Calculated properties

Crystal & Space group & Theory & Volume [Å³/atom] & experimental value \\
\hline
half-Heusler NiTiSi & - & LDA & 13.6 & NiTiSi (Pnma): volume 13.19 Å³/atom (diffraction) \\
Cd2SSe & Cm & PBEsol & 26.5 & - \\